Ba2RuTaO6 in Fm-3m by DFT-PBEsol → calculated band gap Eg 0.0 eV
zinc-blende AlAs in F-43m, -0.5% biaxial strain in the (001) plane by DFT-PBEsol → calculated band gap Eg 1.3 eV; vs lab value: unstrained AlAs (F-43m): band gap = 2.17 eV (indirect, approximate)
wurtzite cadmium sulphide, at 2 GPa by DFT-r2SCAN → calculated band gap Eg 1.7 eV; vs lab value: CdS (P63mc) at ambient pressure: band gap = 2.58 eV (at 1.3 K)
Cr2Mn2C in P4/mmm by DFT-r2SCAN → calculated band gap Eg 0.0 eV
Si₂CO₆ in C222, orthorhombic by rSCAN → calculated band gap Eg 6.7 eV
cadmium chloride in R3̄m, rhombohedral, +2% biaxial strain in the (0001) plane, other dimensions held by DFT (LDA) → calculated band gap Eg 3.0 eV; vs lab value: unstrained CdCl2 (R-3m): band gap = 6.4 eV (single crystal, near-normal-incidence reflectance)
half-Heusler ScNiSb in F4̄3m, cubic by DFT-HSE06 → calculated band gap Eg 0.4 eV; vs lab value: band gap = 0.38 eV (Arrhenius fit of resistivity)
β-yttrium pyrosilicate in C2/m, monoclinic, +1.12% shear strain between [010] and [100] by PBEsol0 → calculated band gap Eg 7.1 eV